Computed values

- Cu₄In (space group I4/m): r2SCAN formation energy 0.01 eV per atom
- L21 HfMnRh₂: PBEsol density 11.99 g/cm³, states at Fermi level 0.28 per eV per atom
- Ca₂MoCl₆ (space group Imma): r2SCAN+U net magnetic moment 0.00 μB per atom
- NaBH₄ (space group R3): HSE06 computed band gap 7.85 eV
- OsReCl₆ (space group P-31m): r2SCAN density 4.86 g/cm³, energy above competing phases 124 meV/atom, cohesive energy 3.54 eV/atom, states at Fermi level 0.31 per eV per atom
- BiIrSe (space group Pca21): HSE06 computed least direct gap 1.45 eV
- scheelite-type KReO₄: DD-r2SCANH with spin-orbit coupling computed band gap 7.61 eV
- Ho2CoPa4O14 (space group C2): r2SCAN+U (remark: 4f levels left out) computed least direct gap 3.11 eV
- LuCrSe3 (space group Fddd): r2SCAN+rVV10 net magnetic moment 0.60 μB per atom
- GdHfOs₄ (space group F-43m): r2SCAN density 17.53 g/cm³, energy above competing phases 138 meV/atom, cohesive energy 7.39 eV/atom, states at Fermi level 0.55 per eV per atom
- LaMgGe (space group P4/nmm): r2SCAN computed band gap 0.00 eV
- NiPd₃Zn (space group P4/nmm): r2SCAN volume 13.7 Å³ per atom
- Ni2MnIrO6 (space group R3): r2SCAN largest atomic moment 2.46 μB, magnetisation 0.00 T, size of the spin polarisation at Fermi level 100 %, lead of parallel spins over the best other order -50 meV per magnetic atom
- hexagonal MnPtGa: r2SCAN largest atomic moment 4.04 μB, magnetisation 1.05 T, size of the spin polarisation at Fermi level 1 %, lead of parallel spins over the best other order 9 meV per magnetic atom [lab value: saturation moment per atom = 0.8767 μB (Ni2In type, powder, 4 K, VSM magnetometry)]
- Cs₂PbCuCl₆ (space group Fm-3m): r2SCAN+rVV10 formation energy -1.65 eV per atom
- YCoH₄ (space group Cmcm): PBEsol largest atomic moment 0.63 μB, magnetisation 0.00 T, size of the spin polarisation at Fermi level 0.0 %, lead of parallel spins over the best other order -28 meV per magnetic atom